DFT results

Compound & Space group & System & measured & Method & Remark & Result \\
\hline
Al4P2AsSb & Pm & Si substituting for P (site 2 of 2), 12.5% Si & - & GGA-PBE & - & calculated widest gap in the density of states around E$_{F}$ 0.668 eV; calculated energy separation between the highest filled and lowest empty states 0.000 eV \\
YNbO$_{4}$ (yttrium orthoniobate) & P2$_{1}$ & neutral yttrium self-interstitial (Y$_\text{i}$), supercell of 24 atoms & undoped YNbO4 (C2/c): band gap 4.1 eV & HSE & - & calculated widest gap in the density of states around E$_{F}$ 2.166 eV; calculated energy separation between the highest filled and lowest empty states 0.502 eV; net spin magnetisation per cell 1 Bohr magnetons; largest local magnetic moment (spin contribution) 0.682 Bohr magnetons \\
GeSi$_{3}$O$_{8}$ & C2 & gallium replacing silicon (Ga$_\text{Si}$) (site 1 of 2), sublattice concentration 1/6 & - & LAK & - & calculated widest gap in the density of states around E$_{F}$ 5.027 eV; calculated energy separation between the highest filled and lowest empty states 0.000 eV \\
BaSrTi2O6 & P4mm & neutral Ti vacancy (site 1 of 2), 30-atom cell & Ba0.5Sr0.5TiO3 (alloy, Pm-3m): optical gap 3.96 eV (film) & PW91 & - & calculated widest gap in the density of states around E$_{F}$ 1.739 eV; calculated energy separation between the highest filled and lowest empty states 0.000 eV \\
orthorhombic strontium dihydride & - & - & - & GGA-PBE & - & calculated widest gap in the density of states around E$_{F}$ 3.160 eV; calculated energy separation between the highest filled and lowest empty states 3.160 eV \\
MgAl2S4 & Pnma & Ge substituting for Al (4-fold site), 1 in 8 & undoped MgAl2S4 (Pnma): band gap 4.14 eV (single crystal, 300 K, optical energy gap) & GGA-PBEsol & - & calculated widest gap in the density of states around E$_{F}$ 1.728 eV; calculated energy separation between the highest filled and lowest empty states 0.000 eV \\
Mo2S3Se & P3m1 & neutral S interstitial, 24-atom cell & Mo2S3Se (alloy, P63/mmc): optical gap 1.79 eV (1 layer, photoluminescence) & HSE06@PBE & doubtful: the cells may differ in a second way, such as a distortion that only some of them made, so their differences needn't come from the stated change & calculated widest gap in the density of states around E$_{F}$ 0.889 eV; calculated energy separation between the highest filled and lowest empty states 0.889 eV \\
Hf$_{2}$ZrTiO$_{8}$ & I$\bar{4}$ & neutral titanium self-interstitial (Ti$_\text{i}$), supercell of 24 atoms & - & DFT-LDA & - & calculated widest gap in the density of states around E$_{F}$ 2.290 eV; calculated energy separation between the highest filled and lowest empty states 0.362 eV \\
SnSSe & P3m1 & - & SnSSe (alloy, P-3m1): band gap 1.59 eV (nanostructure, diffuse reflectance) & HSE & - & calculated widest gap in the density of states around E$_{F}$ 1.071 eV; calculated energy separation between the highest filled and lowest empty states 1.071 eV \\
YScSi$_{2}$O$_{7}$ & C2 & neutral silicon self-interstitial (Si$_\text{i}$), supercell of 33 atoms & - & r²SCAN & - & calculated widest gap in the density of states around E$_{F}$ 2.184 eV; calculated energy separation between the highest filled and lowest empty states 1.759 eV \\
willemite-II trisilicon tetranitride & I$\bar{4}$3d & carbon replacing nitrogen (C$_\text{N}$), C doping level: 6.25% & undoped Si3N4 (amorphous): band gap 5.0 eV (stoichiometric) & r2SCAN+D4 & - & calculated widest gap in the density of states around E$_{F}$ 2.362 eV; calculated energy separation between the highest filled and lowest empty states 1.667 eV \\
GeBiSbTe4 & R3m & neutral Sb vacancy, 28-atom cell & undoped GeBiSbTe4 (trigonal, R-3m): band gap 0.2 eV & DFT-LDA & - & calculated widest gap in the density of states around E$_{F}$ 0.246 eV; calculated energy separation between the highest filled and lowest empty states 0.000 eV \\